First-principles data

We ran PET-OMat-S (machine-learned potential) on InGaAlP3 (P3m1) (remark: without LO-TO splitting) and found that its highest optical phonon frequency at Γ is 426 cm⁻¹. When Au2PdSn3 (P-3m1) is calculated with MACE-MPA-0 (machine-learned potential) (remark: without LO-TO splitting), the highest optical phonon frequency at Γ is 174 cm⁻¹. We ran PET-OMAD-S (machine-learned potential) on InBN2 (P3m1) (remark: without LO-TO splitting) and found that its highest optical phonon frequency at Γ is 1132 cm⁻¹. When ThSb2 (P4/nmm) (biaxial ε∥ = -0.75%, (110) plane) is calculated with PET-OMat-S (machine-learned potential) (remark: without LO-TO splitting), the highest optical phonon frequency at Γ is 142 cm⁻¹. We ran PET-OMat-S+D3(BJ) (machine-learned potential) on Mo2SSe2Te (Pm) (remark: without LO-TO splitting) and found that its highest optical phonon frequency at Γ is 429 cm⁻¹. When Si0.75Ge0.25 (diamond-type random alloy, Fd-3m) is measured, the highest zone-centre phonon is 502 cm⁻¹ (film, 300 K, Raman scattering). When GeSi3 (Fmm2) (-0.5% uniaxial strain along [001]) is calculated with GFN1-xTB (tight binding) (remark: without LO-TO splitting), the highest optical phonon frequency at Γ is 448 cm⁻¹. When SnZn6SeTe6 (Cm) is calculated with PET-OMAD-S (machine-learned potential) (remark: without LO-TO splitting), the highest optical phonon frequency at Γ is 216 cm⁻¹. We ran DFT-PBEsol on In2GaAlSb4 (P3m1) (remark: without LO-TO splitting) and found that its highest optical phonon frequency at Γ is 306 cm⁻¹. We ran DFT-PBEsol on a free-standing 2D crystal of WSeTe (uniaxial Δa/a0 = +0.75%, with a the shortest lattice vector) (remark: without LO-TO splitting) and found that its highest optical phonon frequency at Γ is 282 cm⁻¹. We ran PET-OMat-S (machine-learned potential) on Ga3Al3N4As2 (Pmm2) (remark: without LO-TO splitting) and found that its highest optical phonon frequency at Γ is 604 cm⁻¹. When TaNiSi (F-43m) is calculated with SevenNet-0 (machine-learned potential) (remark: without LO-TO splitting), the highest optical phonon frequency at Γ is 264 cm⁻¹. We ran MACE-MPA-0 (machine-learned potential) on CaLaTi2O6 (Fm-3m) (remark: without LO-TO splitting) and found that its highest optical phonon frequency at Γ is 745 cm⁻¹. When Ba3SrTe4 (Pm-3m) (+2% uniaxial strain along [110], other dimensions held) is calculated with DFT-PBEsol (remark: without LO-TO splitting), the highest optical phonon frequency at Γ is 111 cm⁻¹. We ran MACE-MPA-0 (machine-learned potential) on ScGaN2 (P4/mmm) (remark: without LO-TO splitting) and found that its highest optical phonon frequency at Γ is 462 cm⁻¹. When Al3As2Sb (I-4m2) (+2% (001) biaxial strain, out-of-plane dimension fixed) is calculated with DFT-PBE (remark: without LO-TO splitting), the highest optical phonon frequency at Γ is 342 cm⁻¹. We ran RPBE on Li6CdCl8 (Fm-3m) (remark: without LO-TO splitting) and found that its highest optical phonon frequency at Γ is 368 cm⁻¹. When a free-standing 2D crystal of WTe2 (strained -1% along both in-plane axes) is calculated with DFT-PBEsol (remark: without LO-TO splitting), the highest optical phonon frequency at Γ is 250 cm⁻¹. When W2MoSi6 (C222) (biaxial ε∥ = +1.2%, (100) plane) is calculated with PET-OMat-S (machine-learned potential) (remark: without LO-TO splitting), the highest optical phonon frequency at Γ is 400 cm⁻¹. When In3GaN4 (Pm) is calculated with DFT-PBE (remark: without LO-TO splitting), the highest optical phonon frequency at Γ is 584 cm⁻¹. We ran GFN1-xTB (tight binding) on a free-standing 2D crystal of NbSSe (strained +1% along both in-plane axes) (remark: without LO-TO splitting) and found that its highest optical phonon frequency at Γ is 317 cm⁻¹. When Mg2ZnS3 (P3m1) is calculated with DFT-PBE (remark: without LO-TO splitting), the highest optical phonon frequency at Γ is 376 cm⁻¹. When WMoS3Se (P3m1) (biaxial ε∥ = -1.5%, (0001) plane) is calculated with PBE+D3(BJ) (remark: without LO-TO splitting), the highest optical phonon frequency at Γ is 468 cm⁻¹. We ran DFT-PBE on a free-standing 2D crystal of ZrSSe (remark: without LO-TO splitting) and found that its highest optical phonon frequency at Γ is 311 cm⁻¹. When HfSiSe (P4/nmm) (-1% biaxial strain in the (001) plane) is calculated with PET-OMat-S (machine-learned potential) (remark: doubtful: it relaxed to a cell whose proportions differ from the given one's by over 8%; without LO-TO splitting), the highest optical phonon frequency at Γ is 330 cm⁻¹.